Calculated properties

In experiments on Fe (Im-3m), the volume is 11.70 Å³/atom (8 K, diffraction).
Task: estimate the RPBE result for Fe (iron) (Fm3̄m, #225) (remark: doubtful).
Answer: atomic volume 10.6 Å³ per atom

Experimentally, Co2FeIn (Fm-3m) has a volume of 11.67 Å³/atom (diffraction).
Q: What does PBE give for Heusler Co₂FeIn?
A: The atomic volume is 13.3 Å³ per atom.

Q: What does LDA give for Sc₄InN₅ (R3̄m, #166) (-0.5% uniaxial strain along [11-20])?
A: The atomic volume is 11.2 Å³ per atom.

Task: estimate the rev-vdW-DF2 result for B₂NP (P6̄m2, #187).
Answer: atomic volume 12.4 Å³ per atom

When AlTaO4 (C2/m) is measured, the volume is 11.73 Å³/atom (diffraction).
Q: What does PET-OMat-S (machine-learned potential) give for AlTaO4 (P-4m2)?
A: The atomic volume is 10.1 Å³ per atom.

In experiments on unstrained Ge2N2O (Cmc21), the volume is 13.68 Å³/atom (diffraction).
Task: estimate the MACE-MPA-0 (machine-learned potential) result for Ge2N2O (Cmc21) (+1.2% biaxial strain in the (100) plane).
Answer: atomic volume 14.4 Å³ per atom

Task: estimate the PBE result for InAl₃N₄ (Cm, #8).
Answer: atomic volume 11.9 Å³ per atom

Task: estimate the PBEsol result for SnBi (I4̄m2, #119) (+1.2% biaxial strain in the (100) plane).
Answer: atomic volume 30.0 Å³ per atom

Q: What does PET-OMat-S (machine-learned potential) give for MnFe₃ (P2/m, #10)?
A: The atomic volume is 11.2 Å³ per atom.

When unstrained TiO2 (P42/mnm) is measured, the volume is 10.41 Å³/atom (diffraction).
Q: What does LDA give for titanium dioxide(B) (-3% biaxial strain in the (001) plane)?
A: The atomic volume is 11.2 Å³ per atom.

Task: estimate the r2SCAN result for MoSTe (F-43m).
Answer: atomic volume 22.8 Å³ per atom

Q: What does rigid-ion Morse (force field) give for Mg3Zn2O5 (C2/m) (+1.5% uniaxial strain along [001])?
A: The atomic volume is 9.4 Å³ per atom.

Task: estimate the PBE result for TiSi (titanium monosilicide) (Cmmm, #65) (-2.4% uniaxial strain along [001]).
Answer: atomic volume 14.6 Å³ per atom

Q: What does PBE give for HfSnSi₂O₈ (I4̄m2, #119) (-2.4% biaxial strain in the (001) plane)?
A: The atomic volume is 10.7 Å³ per atom.

Q: What does PET-OMat-S+D3(BJ) (machine-learned potential) give for MgZnSe₂ (R3̄m, #166)?
A: The atomic volume is 19.3 Å³ per atom.

Task: estimate the PBE+D3(BJ) result for HfZrCl₈ (P2, #3).
Answer: atomic volume 27.5 Å³ per atom